{"formula": "CdHg₂ZnTe₄", "sg": "#115", "case": "(110) biaxial strain, ε = -2%", "xc": "r²SCAN", "lowest optical phonon at the zone centre (negative if imaginary) [cm⁻¹]": 21.16}
{"formula": "GaAlPSb", "sg": "#156", "xc": "PBEsol", "remark": "doubtful: the gap is so narrow that the bands may be inverted", "hole mass (harmonic mean over directions) [m_e]": 0.161}
{"formula": "Bi₂O₃", "sg": "#43", "xc": "EV93", "calculated smallest direct gap [eV]": 2.091, "expt.": "Bi2O3 (β, tetragonal, P-421c): band gap = 2.58 eV"}
{"formula": "Cr₆AlGe", "sg": "#200", "case": "lattice parameters set to Mo₆AlGe values", "xc": "r²SCAN", "mean distance to the nearest neighbour [Å]": 2.211, "mean distance from the Cr site to its 14 nearest neighbours [Å]": 2.882}
{"formula": "CaCu2Zn3", "sg": "P6/mmm", "xc": "r²SCAN", "resistivity from phonons at 300 K (in the basal plane) [μΩ cm]": 11.69, "resistivity from phonons at 300 K (along c) [μΩ cm]": 6.526, "electron-phonon coupling constant λ": 0.347, "electrons' mean free path at 300 K [nm]": 12.31}
{"formula": "W₆AlGe", "sg": "#200", "xc": "HSE06", "lowest optical phonon at the zone centre (negative if imaginary) [cm⁻¹]": 114.7}
{"formula": "ThCdNAs", "sg": "#166", "xc": "HSE06", "volume [Å³/atom]": 20.8}
{"formula": "Cu₂InGaTe₄", "sg": "#82", "case": "(110) biaxial strain, ε = +0.75%", "xc": "HSE06", "calculated smallest direct gap [eV]": 1.121, "energy relative to the unstrained cell [meV/atom]": 0.975, "mean in-plane stress, positive in tension [GPa]": 0.705, "expt.": "Cu2InGaTe4 (alloy, I-42d): band gap = 1.27 eV (film, optical absorption)"}
{"formula": "ZnIn₄P₄Se", "sg": "#160", "xc": "r2SCAN+SOC", "remark": "doubtful: it includes the strain energy of another functional's geometry", "formation energy [eV/atom]": -0.46}
{"formula": "K₂NaLiS₂", "sg": "#115", "xc": "PBEsol", "remark": "doubtful", "hole mass (harmonic mean over directions) [m_e]": 1.303}
{"formula": "CsRb₂At₃", "sg": "#164", "xc": "LDA (VWN)", "mean electron effective mass [m_e]": 0.27}
{"formula": "ScB3N4", "sg": "P-4m2", "case": "on the lattice of AlB3N4", "xc": "HSE06", "calculated band gap [eV]": 1.55}